DFT results

We ran GGA-PBE on Ga5AlN6 (P3m1) and found that its volume is 11.7 Å³ per atom.

When L12 LuAl₃ (Pm-3m) is calculated with r2SCAN meta-GGA, the volume is 18.0 Å³ per atom.

We ran GGA-PBE on ordered Sn₀.₅Ge₀.₅C₇ (P-4m2) (+1% equibiaxial strain in (001)) and found that its volume is 7.8 Å³ per atom.

When cubic Ti₂C (-0.5% equibiaxial strain in (001)) is calculated with GFN1-xTB (tight binding), the volume is 12.6 Å³ per atom.

When the potassium platinum bromide K₂PtBr₄ (P4/mmm) is calculated with GGA-PBEsol, the volume is 33.0 Å³ per atom.

Experimentally, Ta2O5 (Pmmm) has a volume of 12.73 Å³/atom (diffraction). We ran GGA-PBEsol on the tantalum oxide Ta₂O₅ (I4/mmm) and found that its volume is 18.9 Å³ per atom.

When SiZr₅N₆ (C2/m) is calculated with DFT-LDA, the volume is 11.1 Å³ per atom.

Experimentally, TaIrSi (Pnma) has a volume of 14.64 Å³/atom (diffraction). When the tantalum iridium silicide TaIrSi (Pnma) is calculated with optB88-vdW, the volume is 15.1 Å³ per atom.

We ran GGA-PBEsol on intermetallic WRu₃ (Pmmm) and found that its volume is 14.0 Å³ per atom.

When intermetallic AgIn (P-3m1) (+3% equibiaxial strain in (0001)) is calculated with GGA-PBEsol, the volume is 21.2 Å³ per atom.

When ordered Ge₀.₂₅Si₀.₇₅ (P-4m2) (+1.2% equibiaxial strain in (100)) is calculated with GGA-PBEsol, the volume is 21.0 Å³ per atom.

We ran DFT-LDA on intermetallic Au₃Sn (Pm-3m) and found that its volume is 18.2 Å³ per atom.

We ran r2SCAN meta-GGA on PbMgSSe (P4/mmm) and found that its volume is 24.2 Å³ per atom.

As measured, unstrained Na3BN2 (P21/c) has a volume of 13.87 Å³/atom (diffraction). When Na3BN2 (P21/c) (-1.6% biaxial strain in the (100) plane) is calculated with r2SCAN meta-GGA, the volume is 13.3 Å³ per atom.

When the ruthenium cobalt nickel silicide RuCo₂NiSi₈ (P2/m) is calculated with GFN1-xTB (tight binding), the volume is 14.6 Å³ per atom.

We ran PET-OMAD-S (machine-learned potential) on Na₃PSe₃ (P2₁3) and found that its volume is 24.3 Å³ per atom.